Simulation summary

Formula	Space group	Case	Method	Result	measured
Ni4Pt3Co	Imm2	under biaxial strain of +2% in the (100) plane, other dimensions fixed	r²SCAN	near-Fermi-level density of states (DOS, window half-width ≈ 0.2 eV) 0.918 states/eV per atom; DOS spin polarization near E_F -71.84 %; largest local spin magnetic moment μ_spin 2.223 Bohr magnetons; energy difference ΔE with respect to the unstrained lattice 15.30 meV atom⁻¹; mean in-plane stress (negative in compression) 9.206 GPa	-
trichromium dicarbide (Cr3C2)	P4/mbm	+0.5% biaxial strain parallel to (110)	OFR2	mean atomic volume 8.4 A^3/atom	unstrained Cr3C2 (Pnma): volume 8.98 Å³/atom (diffraction)
NbTaN2	Cm	-	revTPSS	near-Fermi-level density of states (DOS, window half-width ≈ 0.2 eV) 0.261 states/eV per atom	-
BiNbTi	P4/nmm	-	optB88-vdW	E_f 0.12 eV/atom	-
Cu3Pt2Rh2	C2/m	-	HSE	calculated band gap E_g 0.00 eV	-
HgSnCd3Se5	R3m	-	PET-OMat-S (machine-learned potential)	mean atomic volume 24.7 A^3/atom	-
Al5Pt2Ti	I4/mmm	+2.4% axial strain in the [100] direction	EAM (force field)	energy difference ΔE with respect to the unstrained lattice 2.396 meV atom⁻¹; uniaxial normal stress (compression negative) 2.024 GPa	-
Co4WV3Ge4	Pm	-	AM05	near-Fermi-level density of states (DOS, window half-width ≈ 0.4 eV) 0.887 states/eV per atom	-
FePt3	I4/mmm	+1.5% biaxial strain in the (001) plane	HSE	net spin moment 1.19 μB/atom	unstrained FePt3 (disordered, Fm-3m): saturation moment per atom 1 μB (disordered by plastic deformation, 24.9 at.% Fe)
Al4GaN5	I4/m	-	GGA-PBEsol	harmonic mean of the directional hole effective masses 0.584 m_e; Hill-averaged shear modulus G_H 207.2 GPa; modulus of elasticity (Hill average) 490.0 GPa; elastic modulus C11 483.1 GPa; elastic modulus C12 114.9 GPa	-
copper antimony disulphide (CuSbS2)	Pnma	3 GPa	evGW@r2SCAN	calculated minimum direct energy gap 1.506 eV; median energy of optical excitations 3.769 eV	CuSbS2 (orthorhombic chalcostibite, Pnma) at ambient pressure: smallest direct gap 1.41 eV (powder, UV-VIS-NIR diffuse reflectance)
LaTeF	P4/nmm	-	GGA-PBEsol	electron effective mass m* 0.40 m_e	-
In2HoO4Cl	P4/mmm	-	SevenNet-0 (machine-learned potential)	elastic modulus C11 193.5 GPa; elastic modulus C12 77.57 GPa; elastic modulus C13 33.30 GPa; elastic modulus C33 93.88 GPa; elastic modulus C44 -52.72 GPa	-
BiCdBaBr	P4/nmm	-	HSE	calculated band gap E_g 0.00 eV	-
Ca4K2RbCsAs4	I4mm	-	SevenNet-l3i5 (machine-learned potential)	E_f -0.85 eV/atom	-
Zn2TeSO8	P-4m2	-	r²SCAN	mean atomic volume 22.6 A^3/atom	-